First-principles data

[r²SCAN] Pd₂MgK₂ (P2₁/m): calculated density = 2.77 g/cm^3, energy above the lowest-energy combination of other phases = 64 meV atom⁻¹, atomization energy per atom = 2.61 eV per atom, DOS at E_F = 0.42 per eV per atom
[r2SCAN+rVV10] PrRh2IrB2 (P6222): calculated density = 11.46 g/cm^3, energy above the lowest-energy combination of other phases = 30 meV atom⁻¹, DOS at E_F = 0.47 per eV per atom
[r2SCAN+rVV10] AlTlO₂ (I-42d): average volume per atom = 14.9 Å³ per atom; vs measured: AlTlO2 (R-3m): volume = 14.90 Å³/atom (diffraction)
[r²SCAN] HgSr (Pm-3m): ΔE_f = -0.58 eV per atom
[r²SCAN] ordered Rb₀.₅Na₀.₅I (R-3m): ΔE_f = -1.58 eV per atom
[r²SCAN] Cu3S8 (R-3): lowest intraband plasma frequency over all polarization directions = 4.04 eV, largest principal plasma frequency = 4.21 eV, RMS Fermi velocity v_F,rms = 4.14 10⁵ m/s, ρ_0λ = 12.6 10⁻¹⁶ Ω m², minimum ρλ over the transport axes = 12.2 10⁻¹⁶ Ω m², highest ρλ among the transport axes = 13.3 10⁻¹⁶ Ω m²
[r²SCAN] VLi₃S₄ (P-43m): largest squared coupling factor of the longitudinal thickness mode = 0.1 %, highest longitudinal piezoelectric charge constant = 3.8 pC/N, largest e_33 over all crystal orientations = 0.03 C/m2, largest transverse piezoelectric stress coefficient e31,f of a film clamped in plane = 0.04 C/m2, g_33,max = 107.5 mV m/N, maximum energy harvesting figure of merit e31,f²/ε = 0.0 GPa
[a calculation of effective masses (r2SCAN on HSE06's structure, without spin-orbit coupling)] ordered BaHf₀.₅Ti₀.₅O₃ (Fm-3m): mean hole effective mass m_h* = 2.028 m_0, m*_DOS,e = 2.924 m_0, m*_e along the lightest axis = 0.80 m_0, m*_e along the heaviest axis = 0.80 m_0, splitting between the lowest and next conduction bands at the conduction band minimum = 0.00 eV, hole density-of-states effective mass = 6.773 m_0
[HSE06] Y₂Se₃ (Pnma): calculated bandgap energy = 1.05 eV
[r2SCAN+rVV10, for the best-conducting or the mean polarisation] CuPtBa₂P₂ (P-6m2): ħω_p of the lowest plasmon (most conductive polarisation or polarisation average) = 12.12 eV
[r2SCAN+rVV10] WOSCl6 (C2): ΔE_f = -1.03 eV per atom
[r2SCAN+rVV10] CuCsS (Cmcm): ΔE_f = -0.84 eV per atom
[r²SCAN] Ga₂Sr₃N₄ (Pnna) (remark: without LO-TO splitting): highest phonon wavenumber at q = 0 (without LO–TO splitting) = 640 cm^-1
[r²SCAN] GaPtDy (Pnma): average volume per atom = 19.3 Å³ per atom
[HSE06] CdTl₂O₂ (P-3m1): net magnetic moment μ = 0.00 μB per atom
[HSE06] AcTlTe₂ (R-3m): calculated bandgap energy = 1.71 eV
[r2SCAN, from the optical spectrum] CaYAl4 (F-43m): plasma frequency of the Drude term = 4.38 eV
[r²SCAN] ScOCl (Pmmn): ε_∞ (r2SCAN) = 3.47
[r²SCAN] Zr3TlC (Pm-3m): integrated solar absorptance A_sol of an optically flat surface = 50 %, Q_LSP (−ε′/ε″) at 450 nm = 0.16, reflectance at 450 nm = 62 %, polarization-dependent reflectance difference (450 nm) = 0 points
[derived from G0W0 from r2SCAN] SnLa₂Br₂ (R-3m): calculated G0W0 bandgap mismatch relative to a target of 0.95 eV = 0.54 eV
[r²SCAN] Ni₃Na₂S₄ (R-3m): net magnetic moment μ = 0.00 μB per atom
[r²SCAN] Fe₈Zr₃Si (R-3m): calculated density = 7.29 g/cm^3, energy above the lowest-energy combination of other phases = 46 meV atom⁻¹, atomization energy per atom = 5.16 eV per atom, DOS at E_F = 0.61 per eV per atom
[r²SCAN] K₃Si₃B₂O₁₀Cl (C2): average volume per atom = 14.2 Å³ per atom
[r2SCAN+U] MnBr2 (I-42d): calculated bandgap energy = 4.31 eV; vs measured: MnBr2 (P-3m1): band gap = 4.4 eV (film, 1 layer, 1.7 K, scanning tunnelling spectroscopy)